Calculated properties

Crystal  Symmetry  System  Method  Result  observed
Co1 P2 Si1  C2, #5  -  PBEsol  V/N 16 Å^3/atom  -
Mo1 Ru1 Ta1 V1  F-43m, #216  -  PBEsol  formation energy per atom -0.3 eV/atom  -
Cd3 Se2 Te3 Zn2  Imm2, #44  -1% (010) biaxial strain  HSE06  calculated smallest direct gap 1.431 eV; strain energy per atom 1.499 meV atom⁻¹; average in-plane normal stress (+ tensile, − compressive) -0.801 GPa  -
Ba1 S3  Aea2, #41  -  HSE06  calculated band gap 2.2 eV  Ba1 S3 (P-421m): band gap 2.6 eV (film, 295 K, optical transmission)